In the lab, BNbO4 (I41/amd) shows a volume of 8.81 Å³/atom (diffraction).
Q: What does PET-OMAD-S (machine-learned potential) give for schiavinatoite (BNbO4)?
A: The mean atomic volume is 8.8 Å^3/atom.

Task: estimate the LDA result for orthorhombic VWRhAg (space group Pmmm).
Answer: mean atomic volume 14.1 Å^3/atom

Experimentally, LiTaO3 (R3c) has a volume of 10.57 Å³/atom (293 K, diffraction).
Task: estimate the MS1 result for ferroelectric LiTaO3 (space group R3c).
Answer: mean atomic volume 10.6 Å^3/atom

Q: What does LDA give for hexagonal ZnAl3 (space group P-6m2)?
A: The mean atomic volume is 15.5 Å^3/atom.